{"compound": "trigonal GaBAs2", "space_group": "P3m1, trigonal", "system": "biaxial ε∥ = -1.2%, (0001) plane", "method": "PET-OMAD-S+D3(BJ) (machine-learned potential)", "mean lattice thermal conductivity at 300 K [W/(m K)]": 38.63, "lattice thermal conductivity across the c axis at 300 K [W/(m K)]": 44.22, "lattice thermal conductivity along the c axis at 300 K [W/(m K)]": 27.45, "mean lattice thermal conductivity at 300 K with a single isotope of each element [W/(m K)]": 39.21}
{"compound": "tetragonal ordered Ga0.2Al0.8N", "space_group": "I-4, tetragonal", "system": "P = 5 GPa", "method": "PET-MAD-S 1.6 (machine-learned potential)", "mean lattice thermal conductivity at 300 K [W/(m K)]": 108.1, "lattice thermal conductivity across the c axis at 300 K [W/(m K)]": 112.1, "lattice thermal conductivity along the c axis at 300 K [W/(m K)]": 100.1, "mean lattice thermal conductivity at 300 K with a single isotope of each element [W/(m K)]": 112.5}
{"compound": "cubic Al4P3N", "space_group": "P-43m, cubic", "method": "PET-MAD-S 1.6 (machine-learned potential)", "mean lattice thermal conductivity at 300 K [W/(m K)]": 71.96, "mean lattice thermal conductivity at 300 K with a single isotope of each element [W/(m K)]": 71.97}
{"compound": "cubic Rb3TeF", "space_group": "Pm-3m, cubic", "method": "PET-OMAD-S+D3(BJ) (machine-learned potential)", "mean lattice thermal conductivity at 300 K [W/(m K)]": 0.942, "mean lattice thermal conductivity at 300 K with a single isotope of each element [W/(m K)]": 0.948}
{"compound": "orthorhombic AlB4N5", "space_group": "Imm2, orthorhombic", "system": "biaxial ε∥ = -1%, (001) plane", "method": "PET-OMat-S+D3(BJ) (machine-learned potential)", "mean lattice thermal conductivity at 300 K [W/(m K)]": 185.3, "mean lattice thermal conductivity at 300 K with a single isotope of each element [W/(m K)]": 210.1}
{"compound": "GaAlP2", "space_group": "P2/m", "method": "PET-OMAD-S (machine-learned potential)", "mean lattice thermal conductivity at 300 K [W/(m K)]": 26.70, "mean lattice thermal conductivity at 300 K with a single isotope of each element [W/(m K)]": 27.23}
{"compound": "tetragonal ordered Cd0.6Hg0.4S", "space_group": "I-4m2, tetragonal", "method": "PET-OMAD-S (machine-learned potential)", "mean lattice thermal conductivity at 300 K [W/(m K)]": 1.860, "lattice thermal conductivity across the c axis at 300 K [W/(m K)]": 2.158, "mean lattice thermal conductivity at 300 K with a single isotope of each element [W/(m K)]": 1.881}
{"compound": "orthorhombic GaAl2P3", "space_group": "Imm2, orthorhombic", "system": "+1% uniaxial deformation along [100]", "method": "PET-OMat-S+D3(BJ) (machine-learned potential)", "mean lattice thermal conductivity at 300 K [W/(m K)]": 40.48, "mean lattice thermal conductivity at 300 K with a single isotope of each element [W/(m K)]": 41.38}
{"compound": "MgZnO2", "space_group": "P4/mmm", "system": "3 + 3 superlattice", "method": "PET-OMat-S (machine-learned potential)", "mean lattice thermal conductivity at 300 K [W/(m K)]": 7.289, "lattice thermal conductivity across the c axis at 300 K [W/(m K)]": 7.519, "lattice thermal conductivity along the c axis at 300 K [W/(m K)]": 6.829, "mean lattice thermal conductivity at 300 K with a single isotope of each element [W/(m K)]": 7.385}
{"compound": "zinc-blende ZnS", "system": "biaxial ε∥ = -1%, (111) plane", "method": "DFT-r2SCAN", "mean lattice thermal conductivity at 300 K [W/(m K)]": 37.50, "lattice thermal conductivity across the c axis at 300 K [W/(m K)]": 37.33, "lattice thermal conductivity along the c axis at 300 K [W/(m K)]": 37.83, "mean lattice thermal conductivity at 300 K with a single isotope of each element [W/(m K)]": 43.03, "expt.": "ZnS (cubic, F-43m): thermal conductivity 27 W/(m K) (single crystal, undoped); unstrained ZnS (F-43m): thermal conductivity 27 W/(m K) (300 K); unstrained ZnS (zincblende, F-43m): thermal conductivity 0.264 W/(cm K) (273 K)"}
{"compound": "Na2CdO2", "space_group": "I4/mmm", "method": "DFT-r2SCAN", "mean lattice thermal conductivity at 300 K [W/(m K)]": 5.284, "lattice thermal conductivity across the c axis at 300 K [W/(m K)]": 4.803, "lattice thermal conductivity along the c axis at 300 K [W/(m K)]": 6.246, "mean lattice thermal conductivity at 300 K with a single isotope of each element [W/(m K)]": 5.355}
{"compound": "zinc-blende InSb", "system": "biaxial ε∥ = +1%, (001) plane", "method": "PET-OMAD-S+D3(BJ) (machine-learned potential)", "mean lattice thermal conductivity at 300 K [W/(m K)]": 13.23, "lattice thermal conductivity across the c axis at 300 K [W/(m K)]": 13.28, "lattice thermal conductivity along the c axis at 300 K [W/(m K)]": 13.15, "mean lattice thermal conductivity at 300 K with a single isotope of each element [W/(m K)]": 13.32, "expt.": "unstrained InSb (F-43m): thermal conductivity 0.166 W/(cm K) (300 K, lattice part); unstrained InSb (zincblende, F-43m): thermal conductivity 17 W/(m K) (298 K), thermal conductivity 18 W/(m K) (298 K)"}
{"compound": "MgCdO2", "space_group": "R-3m", "method": "PET-OMAD-S (machine-learned potential)", "mean lattice thermal conductivity at 300 K [W/(m K)]": 7.639, "lattice thermal conductivity across the c axis at 300 K [W/(m K)]": 8.035, "lattice thermal conductivity along the c axis at 300 K [W/(m K)]": 6.848, "mean lattice thermal conductivity at 300 K with a single isotope of each element [W/(m K)]": 7.810}
{"compound": "hexagonal RbLiS", "space_group": "P-6m2, hexagonal", "method": "PET-OMat-S+D3(BJ) (machine-learned potential)", "mean lattice thermal conductivity at 300 K [W/(m K)]": 3.350, "lattice thermal conductivity across the c axis at 300 K [W/(m K)]": 3.817, "lattice thermal conductivity along the c axis at 300 K [W/(m K)]": 2.417, "mean lattice thermal conductivity at 300 K with a single isotope of each element [W/(m K)]": 3.434}
{"compound": "tetragonal CaCdF4", "space_group": "P4/mmm, tetragonal", "method": "DFT-PBEsol", "remark": "doubtful: two programs disagree under PBEsol", "mean lattice thermal conductivity at 300 K [W/(m K)]": 4.074, "lattice thermal conductivity across the c axis at 300 K [W/(m K)]": 4.236, "lattice thermal conductivity along the c axis at 300 K [W/(m K)]": 3.751, "mean lattice thermal conductivity at 300 K with a single isotope of each element [W/(m K)]": 4.086}
{"compound": "BeZn3Se4", "space_group": "P3m1", "method": "PET-OMAD-S+D3(BJ) (machine-learned potential)", "mean lattice thermal conductivity at 300 K [W/(m K)]": 15.08, "lattice thermal conductivity across the c axis at 300 K [W/(m K)]": 16.54, "lattice thermal conductivity along the c axis at 300 K [W/(m K)]": 12.16, "mean lattice thermal conductivity at 300 K with a single isotope of each element [W/(m K)]": 15.96}
{"compound": "α-GaN", "system": "biaxial ε∥ = +1%, (11-20) plane", "method": "PET-MAD-S 1.6 (machine-learned potential)", "mean lattice thermal conductivity at 300 K [W/(m K)]": 197.0, "lattice thermal conductivity across the c axis at 300 K [W/(m K)]": 198.7, "lattice thermal conductivity along the c axis at 300 K [W/(m K)]": 193.7, "mean lattice thermal conductivity at 300 K with a single isotope of each element [W/(m K)]": 268.0, "expt.": "GaN (P63mc): thermal conductivity 2 W/(cm K), or 200 W/(m K) (single crystal, 1e+18 carriers per cm³, in the basal plane, 298 K, n-type, laser flash), thermal conductivity 2 W/(cm K) (single crystal, 1e+18 carriers per cm³, along c, 298 K, n-type, laser flash); unstrained GaN (wurtzite, P63mc): thermal conductivity 2 W/(cm K), or 200 W/(m K)"}
{"compound": "orthorhombic InGa2P3", "space_group": "C222, orthorhombic", "method": "PET-MAD-S 1.6+D3(BJ) (machine-learned potential)", "mean lattice thermal conductivity at 300 K [W/(m K)]": 40.70, "mean lattice thermal conductivity at 300 K with a single isotope of each element [W/(m K)]": 41.99}
{"compound": "rhombohedral InGaAl2N4", "space_group": "R-3m, rhombohedral", "system": "P = 10 GPa", "method": "PET-OMAD-S (machine-learned potential)", "mean lattice thermal conductivity at 300 K [W/(m K)]": 14.71, "lattice thermal conductivity across the c axis at 300 K [W/(m K)]": 17.10, "lattice thermal conductivity along the c axis at 300 K [W/(m K)]": 9.917, "mean lattice thermal conductivity at 300 K with a single isotope of each element [W/(m K)]": 14.78}
{"compound": "tetragonal ordered ZnS0.5Se0.5", "space_group": "I-42d, tetragonal", "method": "PET-OMat-S (machine-learned potential)", "mean lattice thermal conductivity at 300 K [W/(m K)]": 14.63, "lattice thermal conductivity across the c axis at 300 K [W/(m K)]": 14.52, "lattice thermal conductivity along the c axis at 300 K [W/(m K)]": 14.85, "mean lattice thermal conductivity at 300 K with a single isotope of each element [W/(m K)]": 15.36}
{"compound": "α-Li2O", "method": "PET-OMAD-S (machine-learned potential)", "mean lattice thermal conductivity at 300 K [W/(m K)]": 18.74, "mean lattice thermal conductivity at 300 K with a single isotope of each element [W/(m K)]": 19.30}
{"compound": "hexagonal PtO2", "space_group": "P6_3mc, hexagonal", "system": "biaxial ε∥ = +1%, (0001) plane", "method": "PET-OMat-S+D3(BJ) (machine-learned potential)", "mean lattice thermal conductivity at 300 K [W/(m K)]": 254.5, "lattice thermal conductivity across the c axis at 300 K [W/(m K)]": 379.7, "lattice thermal conductivity along the c axis at 300 K [W/(m K)]": 4.010, "mean lattice thermal conductivity at 300 K with a single isotope of each element [W/(m K)]": 273.9}
{"compound": "cubic Li3Bi", "space_group": "Fm-3m, cubic", "method": "DFT-PBEsol", "remark": "doubtful", "mean lattice thermal conductivity at 300 K [W/(m K)]": 2.643, "mean lattice thermal conductivity at 300 K with a single isotope of each element [W/(m K)]": 2.656}
{"compound": "wurtzite ZnO", "space_group": "P63mc", "method": "PET-MAD-S 1.6 (machine-learned potential)", "mean lattice thermal conductivity at 300 K [W/(m K)]": 53.43, "lattice thermal conductivity across the c axis at 300 K [W/(m K)]": 48.38, "lattice thermal conductivity along the c axis at 300 K [W/(m K)]": 63.53, "mean lattice thermal conductivity at 300 K with a single isotope of each element [W/(m K)]": 60.05, "expt.": "thermal conductivity 54 W/(m K) (300 K, handbook value), thermal conductivity 60 W/(m K) (wurtzite, in the basal plane), thermal conductivity 54 W/(m K) (single crystal, along c, 300 K)"}
{"compound": "HgTe", "space_group": "F-43m", "method": "DFT-r2SCAN", "mean lattice thermal conductivity at 300 K [W/(m K)]": 1.256, "mean lattice thermal conductivity at 300 K with a single isotope of each element [W/(m K)]": 1.259, "expt.": "thermal conductivity 2.14 W/(m K) (300 K, less the electrons' part, lattice conductivity quoted from Whitsett and Nelson)"}
{"compound": "orthorhombic B3N2P", "space_group": "Imm2, orthorhombic", "system": "biaxial ε∥ = -0.5%, (100) plane", "method": "PET-MAD-S 1.6 (machine-learned potential)", "mean lattice thermal conductivity at 300 K [W/(m K)]": 136.7, "mean lattice thermal conductivity at 300 K with a single isotope of each element [W/(m K)]": 151.3}
{"compound": "orthorhombic ordered Mg0.75Zn0.25O", "space_group": "Cmmm, orthorhombic", "system": "P = 2 GPa", "method": "PET-MAD-S 1.6 (machine-learned potential)", "mean lattice thermal conductivity at 300 K [W/(m K)]": 19.22, "mean lattice thermal conductivity at 300 K with a single isotope of each element [W/(m K)]": 20.14}
{"compound": "tetragonal YVO4", "space_group": "I4_1/amd, tetragonal", "method": "DFT-PBEsol", "mean lattice thermal conductivity at 300 K [W/(m K)]": 8.578, "lattice thermal conductivity across the c axis at 300 K [W/(m K)]": 7.551, "lattice thermal conductivity along the c axis at 300 K [W/(m K)]": 10.63, "mean lattice thermal conductivity at 300 K with a single isotope of each element [W/(m K)]": 8.586, "expt.": "thermal conductivity 7 W/(m K) (single crystal, along a, undoped, approximate literature average), thermal conductivity 8.9 W/(m K) (in the basal plane, 295 K, quasi-one-dimensional flash method), thermal conductivity 12.1 W/(m K) (along c, 295 K, quasi-one-dimensional flash method)"}
{"compound": "stannite Cu2ZnSiTe4", "space_group": "I-42m", "method": "PET-OMat-S (machine-learned potential)", "mean lattice thermal conductivity at 300 K [W/(m K)]": 5.923, "lattice thermal conductivity across the c axis at 300 K [W/(m K)]": 6.168, "lattice thermal conductivity along the c axis at 300 K [W/(m K)]": 5.433, "mean lattice thermal conductivity at 300 K with a single isotope of each element [W/(m K)]": 6.059}
{"compound": "rhombohedral Sc5Al2N7", "space_group": "R-3m, rhombohedral", "system": "biaxial ε∥ = +1%, (0001) plane", "method": "PET-OMAD-S (machine-learned potential)", "mean lattice thermal conductivity at 300 K [W/(m K)]": 14.40, "lattice thermal conductivity across the c axis at 300 K [W/(m K)]": 14.47, "lattice thermal conductivity along the c axis at 300 K [W/(m K)]": 14.27, "mean lattice thermal conductivity at 300 K with a single isotope of each element [W/(m K)]": 14.41}
{"compound": "PdO2", "space_group": "P63mc", "system": "+1% biaxial strain in the (0001) plane", "method": "PET-OMat-S+D3(BJ) (machine-learned potential)", "mean lattice thermal conductivity at 300 K [W/(m K)]": 161.7, "lattice thermal conductivity across the c axis at 300 K [W/(m K)]": 240.7, "lattice thermal conductivity along the c axis at 300 K [W/(m K)]": 3.854, "mean lattice thermal conductivity at 300 K with a single isotope of each element [W/(m K)]": 195.9}
{"compound": "rocksaline MgMoN2", "system": "+1% uniaxial deformation along [0001]", "method": "PET-OMat-S (machine-learned potential)", "mean lattice thermal conductivity at 300 K [W/(m K)]": 48.04, "lattice thermal conductivity across the c axis at 300 K [W/(m K)]": 59.67, "lattice thermal conductivity along the c axis at 300 K [W/(m K)]": 24.78, "mean lattice thermal conductivity at 300 K with a single isotope of each element [W/(m K)]": 57.02}